DFT results

Compound  Space group  System  Theory  Result  experiment
Na3Tl2InO6  C2/m  -  DFT-r2SCAN  directional harmonic mean hole mass ⟨1/m_h*⟩⁻¹ 1.322 m0  -
ordered Cs0.5Na0.5CdSb  P-3m1  -  vdW-DF3-opt2  ΔH_f -0.38 eV per atom  -
Y2C3N6  C2/m  -  DFT-r2SCAN  theoretical E_g 2.78 eV  -
MgZn2O3  I4/mmm  at a pressure of 4.5 GPa  DFT-PBEsol  theoretical minimum direct band gap 2.846 eV  MgZn2O3 (alloy, P63mc): band gap 3.99 eV (film, optical transmission)